DFT results

compound, space group, case, observed, functional, remark, result
Ga4PBi2Sb, I-42m, at p = 0.5 GPa, -, PBE+D3, -, volume per atom 28.1 Å^3/atom
Ca3ZnO4, Pm-3m, -, -, MACE-MPA-0 (machine-learned potential), without LO-TO splitting, highest phonon wavenumber at q = 0 (without LO–TO splitting) 398 cm^-1
ZrTaGe2, P4/mmm, -, -, PW91, -, average DOS within approximately ±0.2 eV of the Fermi level 0.530 states/eV per atom; average vF 4.486 10⁵ m/s
rock-salt YSb, Fm-3m, -, -, SevenNet-l3i5 (machine-learned potential), without LO-TO splitting, highest phonon wavenumber at q = 0 (without LO–TO splitting) 121 cm^-1
VPtSe4, P2/m, at p = 1 GPa, -, r2SCAN+rVV10, -, average DOS within approximately ±0.2 eV of the Fermi level 0.488 states/eV per atom; spin polarization around the Fermi energy 51.61 %; largest atomic spin magnetic moment 1.571 μ_B
W2TeO9, Imma, Imma atomic arrangement with 67% mixed pairs, -, HSEsol, doubtful: it includes the strain energy of another functional's geometry, energy relative to the Cmmm ordering -15.37 meV per atom
HgZnTe2, P3m1, -, -, SevenNet-0 (machine-learned potential), -, ΔEf -0.33 eV per atom
Cd2MgS2Se, Imm2, -, -, PBEsol, -, mass density 4.319 g/cm³; mean distance to the closest neighbouring atom 2.489 Å; lattice parameter a 4.153 Å; cell length b 12.41 Å; unit-cell parameter c 5.850 Å; mean distance between the magnesium site and the 4 closest atoms 2.499 Å
CuSn2, Amm2, at p = 1.5 GPa, -, PBE, -, average DOS within approximately ±0.2 eV of the Fermi level 0.424 states/eV per atom
chalcopyrite LiInTe2, -, -, melting point = 935 K (tetragonal), r²SCAN, -, melting temperature 980.4 K
AuCoSn8, C222, -, -, PET-OMat-S (machine-learned potential), -, VRH shear modulus G 20.73 GPa; VRH-averaged elastic modulus E 54.72 GPa
Cs2Sb2Ni2O7, P-3m1, -, -, PBE+U, -, largest atomic spin magnetic moment 2.040 μ_B
La2ZnTiO6, Fm-3m, -, -, PBE, doubtful: it includes the strain energy of another functional's geometry, ΔEf -2.86 eV per atom
ordered Cd0.5Hg0.5Se, P-4m2, in the CdHgS2 lattice, -, PBEsol, without LO-TO splitting, highest phonon wavenumber at q = 0 (without LO–TO splitting) 229 cm^-1
GaSb, I-4m2, -, -, PBEsol, -, volume per atom 22.8 Å^3/atom
Ti3O, P312, "(0001) biaxial strain, ε = +1%", unstrained Ti3O (P-31c): volume = 13.72 Å³/atom (diffraction), CHGNet 0.3.0 (machine-learned potential), -, volume per atom 13.8 Å^3/atom
MnFeP2, Cm, -, -, PBEsol, -, volume per atom 11.0 Å^3/atom
HfZrS2Se2, -, "sheet, -1% biaxial strain in its plane", -, PBE, -, strain energy per atom 2.245 meV per atom; average in-plane stress (tensile positive) -0.896 N/m
InGaSeTe, R3m, +3% biaxial strain in the (0001) plane, -, LDA, -, strain energy per atom 12.83 meV per atom; mean in-plane stress (negative in compression) 2.344 GPa
ordered In0.2Ga0.8N, R3m, -, -, optB88-vdW, -, hole conductivity effective mass (directional harmonic mean) 0.385 m₀
Co3PtGeSi3, R3, -, -, SevenNet-l3i5 (machine-learned potential), -, volume per atom 12.2 Å^3/atom
4H-SiC, P6_3mc, +2% [0001] uniaxial strain, "unstrained SiC (3-layer polytype, F-43m): highest zone-centre phonon = 795 cm⁻¹ (Raman)", PBE, without LO-TO splitting, highest phonon wavenumber at q = 0 (without LO–TO splitting) 865 cm^-1
Zn3Si2GeN6, P31m, -, -, PET-OMat-S (machine-learned potential), -, volume per atom 11.2 Å^3/atom
PbSnAs2, R3m, -, -, LDA, -, volume per atom 31.8 Å^3/atom